- Cr3Se8 (R-3): r2SCAN total magnetic moment per atom 0.73 μB/atom
- hexagonal CeZnSn (P63/mmc, hexagonal): r2SCAN (remark: the magnetic order is undecided) total magnetic moment per atom 0.00 μB/atom
- hexagonal ZrCoSn (P-62m, hexagonal): r2SCAN E_f -0.44 eV per atom
- orthorhombic HgPt3O6 (Cmmm, orthorhombic): r2SCAN shear modulus μ 71 GPa, Young's modulus (Y) 193 GPa
- cubic FeCo (Fd-3m, cubic): r2SCAN mean atomic volume 11.3 A^3/atom; vs experiment: FeCo (Pm-3m): volume 11.66 Å³/atom (diffraction)
- trigonal LiAsTeO6 (P-31c, trigonal): diffusion Monte Carlo on cohesion (with LDA's fixed nodes) diffusion Monte Carlo cohesive energy 3.89 eV per atom
- ilmenite sodium antimonate (R-3, rhombohedral): r2SCAN bulk modulus B_0 85 GPa
- monoclinic LaCd3(CN2)2F5 (Cm, monoclinic): G0W0 with the Bethe-Salpeter equation (from r²SCAN) theoretical optical gap E_opt from G_0W_0 plus the Bethe-Salpeter equation 3.76 eV, energy of the lowest-lying direct excitonic state at the G₀W₀+BSE level 3.79 eV, theoretical electron–hole binding energy counted in the optical gap E_opt 0.56 eV
- SrLaAu3 (Cmcm), (131) surface: r2SCAN work function Φ 3.00 eV
- Ca2NiSi (R3m): r2SCAN bulk modulus B_0 32 GPa
- antiperovskite manganese nickel nitride (Pm-3m, cubic): r2SCAN shear modulus μ 85 GPa, Young's modulus (Y) 212 GPa
- orthorhombic Ti5GeSi2 (Cmcm, orthorhombic), double counting: fixed, bands: r2scan, kelvin: 600: r²SCAN+DMFT at 600 K with a fixed double counting, paramagnetic DMFT bandgap E_g in the PM phase 0.0 eV, correlation-induced mass enhancement calculated with DMFT 1.19, γ_DMFT per f.u. 11.9 mJ/(mol K²), maximum persistent local magnetic moment along one axis in the paramagnetic state (DMFT) 0.13 μ_B, largest equal-time local moment ⟨m_z²⟩^(1/2) from dynamical mean-field theory (DMFT) 1.62 μ_B
- tetragonal MgIn8 (I4/mmm, tetragonal): r2SCAN shear modulus μ 7 GPa, Young's modulus (Y) 20 GPa
- Ti2CuIn (I4/mmm): PBEsol bulk modulus B_0 125 GPa
- gamma-copper molybdate: r²SCAN+U E_f -1.54 eV per atom
- triclinic Sr2Cu(HSeO3)2(SeO3)2 (P-1, triclinic): r²SCAN+rVV10 mass per unit volume 4.27 g/cm^3, formation energy ΔE_cp relative to the most competing phases -12 meV atom⁻¹, cohesive energy per atom 4.24 eV per atom
- P4O7Se (P-1): r²SCAN+rVV10 mean atomic volume 15.6 A^3/atom
- Ta2Mn3Si (P63/mmc): r2SCAN total magnetic moment per atom 0.00 μB/atom
- monoclinic Na4ReN3 (Cc, monoclinic): r2SCAN shear modulus μ 19 GPa, Young's modulus (Y) 50 GPa
- orthorhombic LuMn5Al7 (Imm2, orthorhombic): r2SCAN bulk modulus B_0 88 GPa
- cubic ZnBe3Se4 (P-43m, cubic): the RPA on formation and cohesion (on r²SCAN's orbitals) RPA energy of formation ΔE_f -0.97 eV per atom, E_coh (RPA) 3.50 eV per atom
- orthorhombic Ti3ZnO (Cmcm, orthorhombic): r2SCAN shear modulus μ 98 GPa, Young's modulus (Y) 245 GPa
- trigonal Sc4V2O9 (P-3c1, trigonal): HSE06 (remark: the magnetic order is undecided) total magnetic moment per atom 0.00 μB/atom
- tetragonal germanium ditelluride (I-42d, tetragonal): r²SCAN+rVV10 mean atomic volume 33.8 A^3/atom
- tetragonal Pt5InSi (P4/mmm, tetragonal): r2SCAN shear modulus μ 74.9 GPa, Young's modulus (Y) 202 GPa
- chalcopyrite lithium indium diselenide (I-42d, tetragonal): the Wannier-Mott model (on r²SCAN's masses and permittivity) (remark: by the Wannier-Mott model) theoretical electron–hole binding energy counted in the optical gap E_opt 0.08 eV
- V3MoO6 (R32): r2SCAN bulk modulus B_0 217 GPa
- orthorhombic Ti5VIr6 (Immm, orthorhombic): r2SCAN shear modulus μ 109 GPa, Young's modulus (Y) 285 GPa
- rhombohedral molybdenum(III) oxide (R-3c, rhombohedral): r2SCAN total magnetic moment per atom 0.00 μB/atom
- α-Sr2VO4 (I4/mmm), (001) surface: r2SCAN surface energy 0.73 J m⁻²
- tetragonal ordered AlSb0.5P0.5 (P-4m2, tetragonal): r2SCAN bulk modulus B_0 70 GPa
- monoclinic LiMo2(PO4)3 (C2, monoclinic): r²SCAN+U mass per unit volume 3.44 g/cm^3, formation energy ΔE_cp relative to the most competing phases 8 meV atom⁻¹